First-principles data

We ran HSE on LiAlGe2P4 in I-4 and found that its calculated minimum direct energy gap is 2.04 eV. We ran G0W0 with spin-orbit coupling on RbLaS2 in R-3m and found that its calculated band gap is 4.06 eV. In the lab, RbLaS2 (R-3m) shows a band gap of 3.84 eV (doped, band edge in photoluminescence excitation). We ran r2SCAN+rVV10 on TlAuSe3 in C2/c and found that its E_f is -0.16 eV per atom. When Al3BC in P6_3/mmc is calculated with r²SCAN, the shear modulus G is 96 GPa and the Young's modulus E is 235 GPa. We ran GGA-PBE on KMnCrF6 in F-43m and found that its total magnetic moment per atom is 0.00 μB/atom. When ThCo2B6 in Immm is calculated with r²SCAN, the volume is 9.2 Å³ per atom. We ran the RPA on formation and cohesion (on PBEsol's orbitals) on ScNiSi in Pnma and found that its RPA energy of formation ΔE_f is -0.87 eV per atom. We ran r2SCAN+rVV10 on Cs2CaScI6 in P6_3/mmc and found that its E_f is -1.66 eV per atom.